Simulation summary

* ordered InP0.75As0.25 (R3m, rhombohedral), biaxial ε_∥ = -1%, (0001) plane: PBEsol strain normal to the (0001) plane 0.617 %
* Pt4ZrBa (F-43m, cubic): PBEsol volume 18.8 Å³/atom
* HgCoF4 (Pbcn): r2SCAN largest spin moment on one atom 2.760 μB
* TiBi2MgO6 (R3, rhombohedral): HSEsol (remark: doubtful: the step to a band edge, which was taken from another method's bands, may not hold here) calculated band gap 3.79 eV
* YLiS2 (R-3m, rhombohedral): PBEsol (remark: without LO-TO splitting) highest zone-center phonon 309 cm-1
* CrLaGe3 (P6_3/mmc, hexagonal), ε = +3% along [11-20], all other strain components zero: r2SCAN magnetic moment 0.37 μB/atom [observed: unstrained CrLaGe3 (hexagonal, P63/mmc): saturation moment per atom 0.25 μB]
* Ti3SiO8 (Cmmm, orthorhombic), strained +1.2% in shear between [010] and [100]: RPBE energy relative to the unstrained cell 0.255 meV/atom, shear stress 0.656 GPa
* ZrMoN2 (R-3m), -1.5% biaxial strain in the (0001) plane: PBEsol lattice constant a 3.117 Å, lattice constant c 15.19 Å, density 8.389 g/cm³, mean distance to the nearest neighbour 2.192 Å, shortest distance from Mo to its first shell of neighbours 2.184 Å, longest distance from Mo to its first shell of neighbours 2.184 Å
* InPO4 (P3_121, trigonal): HSE06@PBE calculated smallest direct gap 5.121 eV
* ordered Na0.5Li0.5Ta0.5Nb0.5O3 (R3, rhombohedral): LDA electron effective mass 1.31 m_e
* In2Sc2YN5 (Imm2, orthorhombic), biaxial ε_∥ = -0.8%, (001) plane: PBEsol longest distance from In to its first shell of neighbours 2.395 Å, strain normal to the (001) plane 0.507 %
* IrSTe (Cm, monoclinic): PET-OMat-S (machine-learned potential) formation energy -0.25 eV/atom
* TaPBr (P-6m2, hexagonal): PBE (remark: doubtful) density of states within about 0.2 eV of the Fermi level 0.295 states/eV per atom
* ordered Sn0.375Ge0.625 (P3m1, trigonal): PW91 density of states within about 0.2 eV of the Fermi level 0.122 states/eV per atom
* VRuO4 (Cmmm, orthorhombic): SevenNet-l3i5 (machine-learned potential) lowest optical phonon at the zone centre (negative if imaginary) 102.1 cm⁻¹
* Nb2CS MAX phase: PBEsol volume 13.3 Å³/atom
* ordered AlP0.25As0.5Sb0.25 (Pm, monoclinic): PBEsol (remark: doubtful) electron effective mass 0.28 m_e
* Pb2TiSnO6 (Pmm2), -2.4% biaxial strain in the (001) plane: SevenNet-0 (machine-learned potential) (remark: doubtful: it relaxed to a cell whose proportions differ from the given one's by over 8%) volume 15.1 Å³/atom
* TaWGeSi3 (P4mm, tetragonal), strained +4.5% in shear between [100] and [001]: PBEsol density of states at the Fermi level 0.225 states/eV per atom, energy relative to the unstrained cell 17.94 meV/atom, shear stress 8.920 GPa
* LiFeP2O7 (P21), no spin: AM05 (remark: doubtful: it includes the strain energy of another functional's geometry) energy relative to the ferromagnetic start 1244 meV per Fe atom
* Al3As2Sb (I-4m2, tetragonal), -0.75% uniaxial deformation along [001]: r2SCAN electron effective mass 0.35 m_e
* ZnGeN2 (R3m, rhombohedral): SevenNet-0+D3(BJ) (machine-learned potential) (remark: without LO-TO splitting) highest zone-center phonon 762 cm-1 [observed: ZnGeN2 (Pna21): highest zone-centre phonon 785.9 cm⁻¹ (single crystal, polarized micro-Raman)]
* GaGe2SbS5, ultrathin sheet: RPBE (remark: doubtful) electron affinity 4.74 eV
* InScYN3 (Cmcm, orthorhombic): PET-OMat-S+D3(BJ) (machine-learned potential) shear modulus (Hill average) 110.8 GPa, Young's modulus (Hill average) 273.8 GPa, highest zone-centre vibration of the computed cell 542.8 cm⁻¹, energy relative to the I4mm order -5.289 meV/atom, Poisson's ratio (Hill average) 0.235, longitudinal speed of sound in a polycrystal 7.145 km/s
* Na6PBi (R-3m, rhombohedral), biaxial ε_∥ = +2.4%, (0001) plane: PBEsol volume 25.3 Å³/atom
* body-centered tetragonal ZnO: PBE+D3(BJ) (remark: doubtful) mean electronic relative permittivity 5.114 [observed: ZnO (P63mc): electronic permittivity 3.7]
* CdPbSe2 (P4/mmm, tetragonal): PBEsol density of states within about 0.2 eV of the Fermi level 0.164 states/eV per atom, mean Fermi velocity 6.619 10⁵ m/s, shear modulus (Hill average) 27.14 GPa, Young's modulus (Hill average) 70.73 GPa, elastic constant C11 94.07 GPa, elastic constant C12 58.97 GPa
* CdSnCl4 (C2/m), on the lattice of PbSnCl4: rev-vdW-DF2 mean distance to the nearest neighbour 2.771 Å, mean distance from the Cd site to its 6 nearest neighbours 2.761 Å
* TiSiC2 (R3m, rhombohedral), -0.8% uniaxial deformation along [0001]: r2SCAN+D3(BJ)-ATM (remark: without LO-TO splitting) highest zone-center phonon 784 cm-1
* CdCuS2 (R3m): PBE (remark: doubtful: it includes the strain energy of another functional's geometry) formation energy -0.28 eV/atom
* ScSbSe2Te (R3m, rhombohedral): PBE+D3(BJ) lowest optical phonon at the zone centre (negative if imaginary) 61.36 cm⁻¹, mean electronic relative permittivity 16.87
* GeSi2N4 (Pm), +2.4% biaxial strain in the (001) plane: PBEsol calculated band gap 3.28 eV